Computed values

r2SCAN gives CaU2O7 in R-3m, No. 166 a band gap Eg neglecting spin-orbit coupling (r2SCAN) of 2.16 eV.

r2SCAN gives Tl(NH3)2Br in C2/c, No. 15 a band gap Eg neglecting spin-orbit coupling (r2SCAN) of 3.90 eV.

r2SCAN gives Pd2OF2 in P1, No. 1 a band gap Eg neglecting spin-orbit coupling (r2SCAN) of 0.21 eV.

r2SCAN gives Co(SH)S in P2_1/m, No. 11 a band gap Eg neglecting spin-orbit coupling (r2SCAN) of 1.07 eV.

Experiment gives Ga2Te5 (I4/m) a smallest direct gap of 1.36 eV (film, optical absorption corrected for scattering). r2SCAN predicts that Ga2Te5 in Cc, No. 9 has a band gap Eg neglecting spin-orbit coupling (r2SCAN) of 0.96 eV.

r2SCAN predicts that SrMgTe2 in R-3m, No. 166 has a band gap Eg neglecting spin-orbit coupling (r2SCAN) of 2.21 eV.

r2SCAN predicts that BiMg2SbO6 in R3, No. 146 has a band gap Eg neglecting spin-orbit coupling (r2SCAN) of 2.93 eV.

r2SCAN gives Cu6GeMoS8 in P6_3mc, No. 186 a band gap Eg neglecting spin-orbit coupling (r2SCAN) of 1.06 eV.